According to r²SCAN, rhombohedral Al3B4N7 (space group #160) has a directionally averaged hole effective mass (harmonic mean) of 0.875 mₑ.
According to HSE06, triclinic CaLa3Pt2Si2 (space group #2) has an electronic DOS in a window of about ±0.4 eV centered on the Fermi energy of 0.526 states/eV per atom.
At the HSE12s level, LaHfPO6 (space group P312) (on the lattice of LaHfSbO6) shows a theoretical E_gap of 4.6 eV.
At the optB88-vdW level, hexagonal Ni2AgCu2In (space group #187) (remark: doubtful: it includes the strain energy of another functional's geometry) shows an enthalpy of formation of 0.2 eV/atom.
According to r²SCAN, trigonal GeSn11 (space group #157) (shear strain of +4.5% between the [0001] and [1-100] directions) has an electronic DOS in a window of about ±0.4 eV centered on the Fermi energy of 0.063 states/eV per atom, a strain energy of 4.629 meV per atom and a stress in shear of 0.956 GPa.
According to r²SCAN+rVV10, orthorhombic Ru2RhAgAl6 (space group #38) has an enthalpy of formation of -0.6 eV/atom.
At the PET-OMAD-S (machine-learned potential) level, pre-perovskite PbTiO3 (space group #87) (P = 5 GPa) shows a volume per atom of 13 A^3/atom. When PbTiO3 (I4/m) at ambient pressure is measured, the volume is 14.65 Å³/atom (293 K, diffraction).
At the PBEsol level, monoclinic Ti3CoBi (space group #11) (remark: without LO-TO splitting) shows a highest optical phonon frequency at Γ of 329 cm^-1.
According to AM05, monoclinic Ti2CuAl (space group #11) (remark: doubtful: it includes the strain energy of another functional's geometry) has an enthalpy of formation of -0.2 eV/atom.
According to SevenNet-0 (machine-learned potential), cubic Cd2Gd (space group #227) has a longitudinal sound speed in the polycrystalline material of 2.705 km s⁻¹, a polycrystalline transverse sound velocity of 1.284 km s⁻¹ and an elastic-constant Debye temperature TD of 147.5 K.
At the MEAM (force field) level, tetragonal Ni5Mn3 (space group #139) (remark: doubtful: it relaxed to a cell whose proportions differ from the given one's by over 8%) shows a frequency of the lowest Γ-point optical mode (negative values denote imaginary frequencies) of -82.12 cm^-1.
According to WC, orthorhombic Mo3Ru3AgAl (space group #25) has a theoretical E_gap of 0.0 eV.
According to LDA, orthorhombic NiSb2O6 (space group #65) (remark: doubtful: it includes the strain energy of another functional's geometry) has an enthalpy of formation of -1.4 eV/atom.
According to r²SCAN, orthorhombic Co2Ni2Cu3 (space group #44) (-1.5% uniaxial strain parallel to [001]) has an electronic DOS in a window of about ±0.2 eV centered on the Fermi energy of 0.725 states/eV per atom, a spin polarization P close to the Fermi level of -59.67 %, a largest local spin magnetic moment μ_spin of 2.002 μ_B, a strain energy of 1.987 meV per atom and a σ (uniaxial, tension positive) of -4.089 GPa.
At the GAM level, Sn5SSe3Te (space group I4mm) (at 1.5 GPa) shows a volume per atom of 31 A^3/atom.
At the PET-OMat-S (machine-learned potential) level, NiWO4 (space group P2/c) (+4.5% uniaxial strain along [010], other dimensions held) shows a strain energy of 15.50 meV per atom and a σ (uniaxial, tension positive) of 9.315 GPa.